Q: What does MACE-MPA-0 (machine-learned potential) give for orthorhombic lanthanum diselenide (Immm) (biaxial ε_∥ = +2.25%, (010) plane)?
A: The mean atomic volume is 31 A^3/atom.

Q: What does DFT (LDA) give for Hf2TiAlC4 (Pmmm)?
A: The mean atomic volume is 11 A^3/atom.

Q: What does DFT-r2SCAN give for rutile germania?
A: The mean atomic volume is 9 A^3/atom.
Experiment gives it a volume of 9.20 Å³/atom (diffraction).

Q: What does DFT-PBEsol give for Y2CO (R-3m)?
A: The mean atomic volume is 15 A^3/atom.

Task: estimate the rVV10 result for V2O2IBr3 (P1).
Answer: mean atomic volume 23 A^3/atom

Q: What does DFT-HSE06 give for tetragonal ZnPb4S3Se2 (I4mm)?
A: The mean atomic volume is 26 A^3/atom.

Q: What does r2SCAN+rVV10 give for tetragonal AlGaBaSe4 (P4/nbm)?
A: The mean atomic volume is 29 A^3/atom.

Task: estimate the DFT-r2SCAN result for orthorhombic PtZrSi (Pnma).
Answer: mean atomic volume 16 A^3/atom
When it is measured, the volume is 16.17 Å³/atom (295 K, diffraction).